Computed values

Experimentally, NiMnSb (F-43m) has an ordered moment of 3.85 μB (for Mn, XMCD sum rules). With DFT (PBEsol), we obtain for C1b NiMnSb a density of states N(E) averaged over approximately EF ± 0.4 eV of 0.289 states/eV per atom and a maximum atom-resolved spin moment of 3.542 μB.
Calculations on LaY7O8H8 (space group P4mm) with r2SCAN+rVV10 (remark: doubtful: it includes the strain energy of another functional's geometry) yield an E_form of -2.55 eV per atom.
With DFT-LDA, we obtain for a neutral missing Se atom (6-fold site) in CuCrSe2 (space group R3m) (supercell of 28 atoms) an avg. 1NN radial relaxation around the defect (+ outward, − inward) of -0.303 Å and a maximum displacement of a host atom from its unrelaxed position of 0.696 Å.
With DFT (PBEsol), we obtain for a S atom occupying a N lattice site (site 4 of 4) in α-Si3N4 (on 1 of 16 sublattice sites) an a of 7.851 Å, a unit cell dimension c of 5.673 Å, an average distance from the impurity site to the 3 nearest atoms of 2.174 Å and a relative variation of the volume per atom of 2.678 %.
Calculations on an ultrathin sheet of Hf2TiSe6 (space group C2/m) (1 monolayer) with optB88-vdW yield a calculated lowest direct bandgap of 0.160 eV.
Calculations on a neutral missing Pb atom in altaite (PbTe) (in the tellurium-rich limit, using a cell of 32 atoms) with DFT (PBE) (remark: doubtful) yield a defect formation enthalpy ΔHf of 1.06 eV.
Calculations on Fe2AsI (space group P4mm) with MACE-MPA-0 (machine-learned potential) (remark: doubtful: it includes the strain energy of another functional's geometry) yield an E_form of 0.17 eV per atom.
With DFT (PBE), we obtain for HfTiN (space group Cmmm) a density of states N(E) averaged over approximately EF ± 0.2 eV of 0.456 states/eV per atom.
With r2SCAN+D3(BJ)-ATM+SOC, we obtain for neutral antisite Sr on the Ca sublattice (site 2 of 3) in SrCa3Hg2Sn2 (space group P-4m2) (32 atoms per supercell, pure elements as reference) (remark: doubtful: it includes the strain energy of another functional's geometry) a defect formation enthalpy ΔHf of -0.14 eV.
With DFT (PBEsol), we obtain for LaScAlGaO6 (space group R3) an elastic stiffness c44 of 79.88 GPa, a highest zone-center phonon frequency of the computed cell of 703.0 cm^-1, an alloy formation enthalpy from the R3 parent compounds LaAl2GaO6 and LaSc2GaO6 of -38.47 meV per atom, a Voigt-Reuss-Hill Poisson ratio ν_VRH of 0.284, a longitudinal wave velocity of the polycrystalline aggregate of 7.181 km s⁻¹ and a polycrystalline shear wave velocity of 3.941 km s⁻¹.
With HSE06@PBE, we obtain for a sheet of ZnGeBr6 (space group R3) (2 layers) an E_vac − E_CBM of 5.32 eV.
Calculations on ZnHg5Te6 (space group P1) with DFT (PBEsol) yield an a of 4.549 Å, a b of 7.652 Å, a unit cell dimension c of 10.93 Å, a calculated density of 8.680 g/cm3, a mean NN distance of 2.709 Å and an average distance between Zn and its 4 nearest neighbours of 2.682 Å.
Calculations on the (100) surface of Si3CSn2 (space group Imm2) (11.2 Å thick) with DFT (PBEsol) yield a mean NN distance of 2.141 Å, a film thickness (nucleus to nucleus) of 10.14 Å and a minimum atomic pair distance r_min of 1.821 Å.
With PET-MAD-S 1.6 (machine-learned potential), we obtain for NaBaIn3P4 (space group P-43m) a mean atomic volume of 29.0 Å³/atom.
Calculations on the (010) surface of TaNbP2 (space group Pc) (4.7 Å thick) with DFT (PBEsol) yield a mean NN distance of 2.483 Å, a film thickness (nucleus to nucleus) of 3.796 Å and a minimum atomic pair distance r_min of 2.443 Å.
Calculations on AgPtNi2Cd3Sn3 (space group Pm) with AM05 yield a density of states N(E) averaged over approximately EF ± 0.4 eV of 0.349 states/eV per atom.